Calculated properties

At the r²SCAN+rVV10 level, Ag7SnTe6 (R3, rhombohedral) shows a cell volume per atom of 26.2 Å^3/atom.
According to DFT-r2SCAN, Rh2Pt6Zn (C2/m, monoclinic) has a cell volume per atom of 14.8 Å^3/atom.
According to r²SCAN+U, AlCrGeO6 (P42nm, tetragonal) has a cell volume per atom of 9.2 Å^3/atom.
At the r²SCAN+rVV10 level, C23H14N2 (P21, monoclinic) shows a cell volume per atom of 9.3 Å^3/atom.
At the r²SCAN+rVV10 level, La4SnAs2S (P2/m, monoclinic) shows a cell volume per atom of 29.9 Å^3/atom.
As measured, MnH6SO6 (P212121) has a volume of 9.38 Å³/atom (295 K, diffraction). According to r²SCAN+U+rVV10, MnSO3·3H2O (P21/c) has a cell volume per atom of 8.9 Å^3/atom.
According to DFT-r2SCAN, Rb6HgO4 (P63mc, hexagonal) has a cell volume per atom of 22.9 Å^3/atom.
At the r²SCAN+rVV10 level, PbRuCl6 (C2/m) shows a cell volume per atom of 27.1 Å^3/atom.
At the DFT-r2SCAN level, Hf2Cr3Si4 (P21/c, monoclinic) shows a cell volume per atom of 14.2 Å^3/atom.
According to DFT-r2SCAN, SrPt2Zn (R-3m, rhombohedral) has a cell volume per atom of 19.0 Å^3/atom.
According to DFT-r2SCAN, In3Ga8Sn3 (Immm, orthorhombic) has a cell volume per atom of 22.5 Å^3/atom.
At the r²SCAN+rVV10 level, Rb2PtBr3Cl (Amm2) shows a cell volume per atom of 34.5 Å^3/atom.
At the DFT-r2SCAN level, Ti2Ir5Ge (Pbam, orthorhombic) shows a cell volume per atom of 14.3 Å^3/atom.
As measured, C6H2CdN2O4 (P21/c) has a volume of 11.25 Å³/atom (298 K, diffraction). According to r²SCAN+rVV10, C6H2CdN2O4 (P21/c, monoclinic) has a cell volume per atom of 10.7 Å^3/atom.
According to DFT-r2SCAN, RhPt4Zn5 (P4/mmm, tetragonal) has a cell volume per atom of 13.9 Å^3/atom.
In the lab, KIO3 (P1) shows a volume of 17.76 Å³/atom (diffraction). At the DFT-r2SCAN level, rhombohedral potassium iodate shows a cell volume per atom of 17.9 Å^3/atom.
According to DFT-r2SCAN, TaNb6Al (Cmmm, orthorhombic) has a cell volume per atom of 17.7 Å^3/atom.
At the DFT-r2SCAN level, Y2Ir4ZnGe3 (P-4m2, tetragonal) shows a cell volume per atom of 17.6 Å^3/atom.
According to r²SCAN+U, KCe2NbO6 (C2/m, monoclinic) has a cell volume per atom of 15.4 Å^3/atom.
At the DFT-r2SCAN level, Sr4Cu3Si (Pmm2, orthorhombic) shows a cell volume per atom of 28.3 Å^3/atom.
At the DFT-r2SCAN level, WMo5 (C2/m) shows a cell volume per atom of 15.7 Å^3/atom.
As measured, C9H9CuNO2S (P-1) has a volume of 9.96 Å³/atom (120 K, diffraction). According to r²SCAN+rVV10, C9H9CuNO2S (P-1, triclinic) has a cell volume per atom of 9.6 Å^3/atom.
At the r²SCAN+U level, Li4Fe2WTeO12 (P1, triclinic) shows a cell volume per atom of 9.7 Å^3/atom.
Experimentally, C15H14BrNO4 (P1) has a volume of 9.79 Å³/atom (150 K, diffraction). At the r²SCAN+rVV10 level, C15H14BrNO4 (P1, triclinic) shows a cell volume per atom of 9.4 Å^3/atom.